Simulation summary

crystal; space group; case; method; remark; result; experiment
C40 VSi2; P6222; -; PBEsol; -; ρ(300 K) 48 μΩ cm; resistivity = 66.5 μΩ cm (bulk cast sputtering target)
Ag; R-3m; -; optPBE-vdW; -; average DOS within approximately ±0.2 eV of the Fermi level 0.286 states/eV per atom; -
Al4N3P; P3m1; -; HSEsol; -; compression modulus 164 GPa; -
Ba2ZnWO6; Fm-3m; +3.6% biaxial strain in the (110) plane, other dimensions held; PET-OMAD-S (machine-learned potential); without LO-TO splitting; maximum zone-center phonon frequency (no LO-TO splitting) 748 cm⁻¹; unstrained Ba2ZnWO6 (Fm-3m): highest zone-centre phonon = 822 cm⁻¹ (powder, Raman)
Sr2LuPO6; Fm-3m; started as C2/m; TPSS; -; atomic volume 12 Å³ per atom; -
VFe2; I4/mmm; -; r²SCAN+SOC; doubtful; "average DOS within approximately ±0.2 eV of the Fermi level 0.435 states/eV per atom; largest atomic spin magnetic moment 2.595 Bohr magnetons; maximum absolute local orbital moment 0.043 Bohr magnetons"; -
Al2 Ga1 In3 Sb6; C2/m; -; PBEsol; without LO-TO splitting; maximum zone-center phonon frequency (no LO-TO splitting) 222 cm⁻¹; -
Bi3 Br2 I1 Pb6; C2/m; -; PBEsol; -; calculated band gap E_g 0.0 eV; -
Al3 Bi4 Ga1 O12; P1̄; in the Y₄Al₃GaO₁₂ lattice; B3LYP; -; calculated band gap E_g 4.3 eV; -
InGaTe3; Cmc21; +3% uniaxial strain along [100]; rVV10; -; lowest q = 0 optical phonon frequency ν_opt (minus sign if imaginary) 21.63 cm⁻¹; -
Ti2SiC; P4/mmm; -1% uniaxial strain along [100]; MS1; -; atomic volume 13 Å³ per atom; -
Au4 Cu1; I4/mmm; -; PET-OMat-S (machine-learned potential); -; "elastic constant C44 24.11 GPa; Hill-averaged Poisson ratio 0.449; polycrystalline longitudinal elastic wave velocity v_l 2.999 km s⁻¹; polycrystalline shear wave velocity 0.911 km s⁻¹; elastic-constant Debye temperature T_D 120.8 K"; -
ordered Ba₀.₂₅Ca₀.₇₅Ge₂; R32; ε_[0001] = -4.5%, uniaxial; N12; -; lowest q = 0 optical phonon frequency ν_opt (minus sign if imaginary) -47.09 cm⁻¹; -
Sc2TiNbO7; Cm; -; r2SCAN; doubtful: a missing or small moment may come from starting with too little spin, or none; average DOS within approximately ±0.4 eV of the Fermi level 0.310 states/eV per atom; -
GeSiO4; Cmmm; at 3 GPa; HSE06; -; calculated direct band gap 5.416 eV; -
Li1 Na1 S2 Zn1; P3m1; -; HSE06; -; "cell parameter a 3.956 Å; unit-cell parameter c 6.800 Å; mass density 2.873 g/cm^3; mean distance to the closest neighbouring atom 2.448 Å"; Li1 Na1 S2 Zn1 (P-3m1): density = 2.885 g/cm³ (calculated from X-ray cell)
Cu1 Mo1 Zn1; P4mm; in the MoIrZn lattice; HISS+SOC; -; calculated band gap E_g 0.0 eV; -
ordered Hg₀.₂₅Mg₀.₇₅Te; Amm2; +2% strain along [001], no Poisson relaxation; PBEsol; without LO-TO splitting; maximum zone-center phonon frequency (no LO-TO splitting) 271 cm⁻¹; -
Ca1 Mg2 Sb2; P3̄m1; -; PBEsol; -; atomic volume 28 Å³ per atom; volume = 28.51 Å³/atom (diffraction)
Au2 Ge1 Hg1 S2 Se2; C2; -; TASK; -; electron band mass 0.40 m₀; -
Re1 S8 Sn2 Ti1; C2/m; -; HSE06; -; lowest q = 0 optical phonon frequency ν_opt (minus sign if imaginary) -115.1 cm⁻¹; -
C2 Ni1 Y1; Amm2; -; r2SCAN; -; "cell parameter a 3.613 Å; cell parameter along the b axis 4.484 Å; unit-cell parameter c 5.978 Å; mass density 5.885 g/cm^3; mean distance to the closest neighbouring atom 1.824 Å"; a = 3.572, b = 4.507, c = 6.032 Å (single crystal, 320 K, single-crystal X-ray diffraction, on the paper's own axes)
Br6 Ir1 K1 Rb2; Fm3̄m; -; MS-PBEl; -; formation energy from the elements -1.2 eV/atom; -
TiCoGe; P-62m; -; LDA; -; net spin moment 0.1 Bohr magnetons per atom; -
C2 N3 Nb4 W1; P6̄m2; -; PBEsol; -; "lowest q = 0 optical phonon frequency ν_opt (minus sign if imaginary) 98.10 cm⁻¹; phonon-limited basal-plane resistivity at 300 K 19.84 μΩ cm; phonon-limited resistivity along the c axis at 300 K 63.32 μΩ cm; λ_ep 0.261; 300 K electron mean free path 7.377 nm"; -
δ′-niobium(III) nitride; P6₃/mmc; under 5 GPa pressure; LDA; -; "average DOS within approximately ±0.2 eV of the Fermi level 0.197 states/eV per atom; ⟨v_F⟩ 4.968 10⁵ m/s"; -
PtS₂ (platinum disulphide); Fd3̄m; -; HSE12; -; calculated band gap E_g 2.4 eV; PtS2 (P-3m1): band gap = 0.95 eV
L12 CrNi3; Pm-3m; +2% uniaxial strain along [001]; r2SCAN; -; net spin moment 0.5 Bohr magnetons per atom; -
Ag7 O6 Ta1; R3; -; OFR2; -; electron band mass 0.47 m₀; -
LiBeP; P4/nmm; +1.5% uniaxial strain along [001]; PBEsol; -; electron band mass 0.32 m₀; -
Ag2ZnSiS4; Pmn21; -; PBEsol+D3; -; directionally averaged hole effective mass (harmonic mean) 1.068 m₀; -
Cd2 Mg1 S2 Te1; P3m1; -; PBEsol+D3; without LO-TO splitting; maximum zone-center phonon frequency (no LO-TO splitting) 315 cm⁻¹; -